optB88-vdW predicts that HgSb2Se2Cl2 in C2/m (+1.6% biaxial strain in the (001) plane) has a V/N of 27.7 Å3/atom. GFN1-xTB (tight binding) gives WSi3C4 in #38 ((001) biaxial strain, ε = -3%) a V/N of 11.6 Å3/atom. HSE06 hybrid DFT predicts that Mo3C2 in #167 has a V/N of 11.4 Å3/atom. r2SCAN meta-GGA gives ordered HgS0.2Se0.8 in #82 a V/N of 28.8 Å3/atom. DFT-LDA gives ordered In0.5Ga0.25Al0.25As in #121 a V/N of 25.1 Å3/atom. r2SCAN meta-GGA gives MgCu2ZrTe4 in #121 a V/N of 30.1 Å3/atom. mBEEF predicts that MgCd2Zn3S6 in #156 has a V/N of 22.3 Å3/atom. r2SCAN meta-GGA gives ordered GaAs0.5P0.5 in #115 (m/n superlattice, m = 2, n = 2) a V/N of 21.5 Å3/atom. MACE-MPA-0 (machine-learned potential) gives AgAlGeSe4 in #82 a V/N of 26.2 Å3/atom. HSE06+D3(BJ) predicts that Sn2GeS2Se4 in P3m1 has a V/N of 22.6 Å3/atom. PET-OMat-S+D3(BJ) (machine-learned potential) gives calcium metastannate (CaSnO3) in #63 (+2% uniaxial deformation along [100]) a V/N of 12.5 Å3/atom. When unstrained CaSnO3 (Pm-3m) is measured, the volume is 10.97 Å³/atom (diffraction). TM predicts that Cu2AuAsSe4 in #121 has a V/N of 22.2 Å3/atom.